PbCd5S3Se3 (Cm), +0.75% shear strain between [100] and [010]
functional: PBEsol
calculated smallest direct gap: 1.154 eV

GaTeCl, isolated sheet
functional: PBEsol
ΔHf: -0.70 eV atom⁻¹

Ge7Si5 (P3m1)
functional: PET-OMat-S (machine-learned potential)
remark: without LO-TO splitting
highest optical phonon frequency at Γ: 464 cm-1

rhombohedral MoSn2Se6 (R-3, #148), on the lattice of MoSn2S6
functional: rev-vdW-DF2
density of electronic states g(E) within roughly 0.2 eV on either side of the Fermi level: 0.403 states/eV per atom

NiTl2O4 (Pnma)
functional: r2SCAN
largest on-site spin moment: 1.640 μB

monoclinic zinc tungsten oxide, +1% biaxial strain in the (001) plane
functional: PBEsol
average electron effective mass: 1.19 m_e

trigonal ordered HgS0.625Se0.375 (P3m1, #156), +0.8% uniaxial strain along [0001]
functional: PBEsol
length of lattice vector a: 4.218 Å
cell length c: 27.91 Å
theoretical density: 7.730 g/cc
⟨dNN⟩: 2.571 Å
shortest Hg nearest-neighbour distance: 2.540 Å
largest Hg–ligand distance in the first coordination shell: 2.666 Å

monoclinic Co6Pd (C2/m, #12)
functional: PBEsol
total magnetic moment per atom: 1.47 μB per atom

monoclinic caesium dihydrogen phosphate (P2_1/m, #11), -3% uniaxial strain along [001]
functional: PBEsol
average volume per atom: 14.3 A^3/atom
experiment: unstrained CsH2PO4 (P21/m): volume 14.67 Å³/atom (diffraction)

orthorhombic TiTa (Cmmm, #65), -1.2% uniaxial strain along [100]
functional: CHGNet 0.3.0 (machine-learned potential)
min. optical phonon freq. at Γ (imag. as negative): 62.26 cm-1

trigonal ordered MoS0.25Se1.75 (P3m1, #156), +1% biaxial strain in the (0001) plane, other dimensions held
functional: PBE+D3(BJ)
calculated smallest direct gap: 0.890 eV

cubic rubidium trifluorozincate, +1.5% biaxial strain in the (111) plane, other dimensions held
functional: GW (G0W0@PBE)
calculated smallest direct gap: 7.639 eV

monoclinic ordered SnS1.5Se0.5 (Cm, #8), +2.4% biaxial strain in the (100) plane, other dimensions held
functional: PBE+D3(BJ)
⟨dNN⟩: 2.632 Å
shortest Sn nearest-neighbour distance: 2.599 Å
largest Sn–ligand distance in the first coordination shell: 2.732 Å

trigonal ScBN2 (P3m1, #156), on the lattice of InBN2
functional: vdW-DF
remark: doubtful
average electron effective mass: 1.17 m_e

ordered CdS0.5Se0.5, isolated sheet
functional: PBE
remark: doubtful
ionisation energy: 4.73 eV

hexagonal Lu2ZrN2S2 (P-6m2, #187)
functional: vdW-DF-cx
directionally averaged hole effective mass (harmonic mean): 0.232 m_e

zinc-blende gallium monoarsenide (F-43m, #216)
functional: PET-MAD-S 1.6 (machine-learned potential)
G_Hill: 40.46 GPa
VRH Young's modulus: 99.86 GPa
C11: 100.0 GPa
C12: 43.87 GPa
C44: 51.67 GPa
Poisson's ratio (Hill): 0.234
experiment: shear modulus 46.6 GPa, Young's modulus 119 GPa (single crystal), C11 118.8 GPa (single crystal, 298 K, adiabatic), C12 53.72 GPa (β-ZnS type, single crystal, 298 K), C44 59.4 GPa (zincblende, single crystal, pure), Poisson's ratio 0.29 (sphalerite)

Ni2AlAs (Pmc21), +2% biaxial strain in the (100) plane
functional: SevenNet-0 (machine-learned potential)
average volume per atom: 13.5 A^3/atom

orthorhombic KLaHf2O6 (Amm2, #38)
functional: HSE06
calculated band gap Eg: 5.09 eV

cubic ordered Cd0.75Zn0.25Se (P-43m, #215), on the lattice of Cd3ZnS4
functional: PBE
calculated band gap Eg: 0.92 eV

cubic AgCu2Al (Fm-3m, #225)
functional: PET-OMat-S (machine-learned potential)
ΔHf: -0.07 eV atom⁻¹

cubic CuMg (Pm-3m, #221)
functional: PET-OMat-S (machine-learned potential)
remark: without LO-TO splitting
highest optical phonon frequency at Γ: 235 cm-1

trigonal ordered In0.25Ga0.75Te (P3m1, #156), +2% biaxial strain in the (0001) plane
functional: PBE+D3(BJ)
length of lattice vector a: 4.207 Å
cell length c: 16.70 Å
theoretical density: 5.413 g/cc
⟨dNN⟩: 2.641 Å
shortest Ga nearest-neighbour distance: 2.457 Å
largest Ga–ligand distance in the first coordination shell: 2.722 Å

BiSb5Te9, isolated sheet, +2% uniaxial strain along a shortest lattice vector
functional: WC
electron affinity: 4.43 eV